Simulation summary

Zn2Cd2Se3Te (space group Pm); PET-OMAD-S (machine-learned potential); atomic volume: 26.6 Å^3/atom
Ca2LiNTe (space group P4/mmm); r²SCAN; atomic volume: 20.4 Å^3/atom
BiCaAsO6 (space group P312); DFT-LDA; atomic volume: 12.6 Å^3/atom
Ba2LiMgAu4Zn4 (space group C2/m); r2SCAN+rVV10; atomic volume: 21.8 Å^3/atom
Bi2ZnTe (space group R3m); rev-vdW-DF2; atomic volume: 33.8 Å^3/atom
niobium(II) oxide (space group Pm-3m), ε_[111] = +0.5%, uniaxial; MS2; atomic volume: 12.4 Å^3/atom; vs expt.: unstrained NbO (Pm-3m): volume 12.44 Å³/atom (diffraction)
ZrTl2F6 (space group P-3m1), pressurized to 2.5 GPa; SOGGA; atomic volume: 15.8 Å^3/atom
MoNbTa4 (space group Amm2); r²SCAN; atomic volume: 17.6 Å^3/atom
D022 vanadium trialuminide (space group I4/mmm), ε_[100] = -1.6%, uniaxial; HSE; atomic volume: 14.3 Å^3/atom
Zn2SrAs2 (space group P-3m1); DFT-LDA; atomic volume: 21.0 Å^3/atom
boron nitride (space group P-6m2), pressurized to 3 GPa; rev-vdW-DF2; atomic volume: 8.3 Å^3/atom; vs expt.: BN (F-43m) at ambient pressure: volume 5.91 Å³/atom (diffraction)
LaPtNiGa (space group R3m); r2SCAN+rVV10; atomic volume: 19.5 Å^3/atom